Q: What does DFT-HSE06 give for Sr2GaTaO6 (P4/mbm)?
A: The calculated energy gap is 3.1 eV.

Task: estimate the DFT-HSE06 result for Ge4SSe2Te (Pm) (under uniaxial strain of +3% in the [001] direction).
Answer: calculated energy gap 0.9 eV

Q: What does PW91 give for WMo2 (Fmmm) (-0.75% biaxial strain in the (001) plane)?
A: The calculated energy gap is 0.0 eV.

Q: What does HSE06@PBE give for CaSnF4 (P4/nmm)?
A: The calculated energy gap is 4.4 eV.

Task: estimate the DFT-PBE result for Pt2ZnSn (F-43m) (pressurized to 4 GPa).
Answer: calculated energy gap 0.0 eV

Task: estimate the optB88-vdW result for WMoSe6 (Pmma).
Answer: calculated energy gap 0.0 eV

Task: estimate the vdW-DF-C09 result for WMoSSe3 (P3m1) (-1.5% biaxial strain parallel to (0001)).
Answer: calculated energy gap 0.5 eV

Q: What does DFT-PBE give for CoNi2WO6 (R3) (pressurized to 8 GPa)?
A: The calculated energy gap is 0.0 eV.

Task: estimate the DFT (LDA) result for Y3Sc4N7 (C2/m).
Answer: calculated energy gap 0.0 eV

Task: estimate the PBE+D3(BJ) result for Cd2Zn2S3Se (P3m1).
Answer: calculated energy gap 0.9 eV

Task: estimate the PW91 result for SiGeO4 (P21) (+3% biaxial strain in the (001) plane, other dimensions held).
Answer: calculated energy gap 4.1 eV

Q: What does GW (G0W0 from PBE) give for ZrGeO4 (I-4m2) (+3% biaxial strain in the (110) plane)?
A: The calculated energy gap is 4.5 eV.

Task: estimate the HSEsol result for cubic perovskite GeTiO3.
Answer: calculated energy gap 3.1 eV

Q: What does GW (G0W0 from PBE) give for HfSSe (C2/m)?
A: The calculated energy gap is 1.3 eV.

Q: What does r2SCAN+rVV10 give for W2MoReTe8 (Pmm2)?
A: The calculated energy gap is 0.0 eV.

Q: What does DFT-PBE give for Ta3Ti5Si8 (Pmm2)?
A: The calculated energy gap is 0.0 eV.

Task: estimate the mBJ result for AlNO4 (P3221).
Answer: calculated energy gap 7.9 eV

Q: What does DFT (LDA) give for Mo2SSeTe2 (Cm)?
A: The calculated energy gap is 0.5 eV.

Q: What does LDA (VWN) give for MgSnO2 (P4mm)?
A: The calculated energy gap is 1.6 eV.

Task: estimate the DFT-PBEsol result for Pb2TiMnO6 (Fm-3m) (remark: not the ground state).
Answer: calculated energy gap 0.6 eV

Q: What does DFT (LDA) give for Zn3GeO4 (R3m) (+1% biaxial strain in the (0001) plane)?
A: The calculated energy gap is 0.2 eV.

Task: estimate the PBE0 result for CdSiN2 (R3m).
Answer: calculated energy gap 1.1 eV

Task: estimate the DFT-HSE06 result for BaPbHf2O6 (P4/mmm).
Answer: calculated energy gap 4.8 eV

Q: What does PBE+D3(BJ) give for ScSbSeTe2 (R3m) (-3% biaxial strain in the (0001) plane)?
A: The calculated energy gap is 0.0 eV.

Task: estimate the WC result for 2H delafossite AgAlO2 (+4.5% biaxial strain parallel to (0001)).
Answer: calculated energy gap 1.5 eV
As measured, AgAlO2 (Pna21) has an optical gap of 2.8 eV (give or take 0.1, at an unstated temperature, by diffuse reflectance, on a powder).

Q: What does DFT-PBEsol give for In3Cu5O4 (Cm) (at 6 GPa)?
A: The calculated energy gap is 0.0 eV.

Q: What does DFT-PBEsol give for Mn3PtNi2Sb3 (P3m1)?
A: The calculated energy gap is 0.0 eV.

Task: estimate the DFT-r2SCAN result for MnSnBi (Fmmm) ((010) in-plane biaxial strain of -2.25%, no out-of-plane cell relaxation).
Answer: calculated energy gap 0.0 eV

Q: What does DFT-HSE06 give for BaSrHf2O6 (P4/mmm) (under uniaxial strain of +1% in the [010] direction)?
A: The calculated energy gap is 5.1 eV.

Task: estimate the DFT (LDA) result for TaZrGe2O8 (Pmm2).
Answer: calculated energy gap 0.0 eV

Task: estimate the DFT-r2SCAN result for Nb2Ru4CuAl3 (Amm2) (+1.6% biaxial strain in the (010) plane, other dimensions held).
Answer: calculated energy gap 0.0 eV

Q: What does DFT-r2SCAN give for Pb2ZrTiO6 (Pmm2) (+1.5% biaxial strain parallel to (010))?
A: The calculated energy gap is 2.7 eV.